Calculations on CsTlC4O4 (space group Cm, No. 8) with r2SCAN yield a ΔHf of -0.9 eV/atom.
With r2SCAN+rVV10, we obtain for Ir2Te2ICl (space group Pmm2, No. 25) a ΔHf of -0.3 eV/atom.
Calculations on K2AgPBr6 (space group Fm-3m) with r2SCAN+rVV10 yield a ΔHf of -1.0 eV/atom.
With vdW-DF3-opt2, we obtain for antifluorite Li2Se (space group Fm-3m, No. 225) a ΔHf of -1.3 eV/atom. Measurements on it find a formation enthalpy of -425.8 kJ/mol (electrochemistry and calorimetry).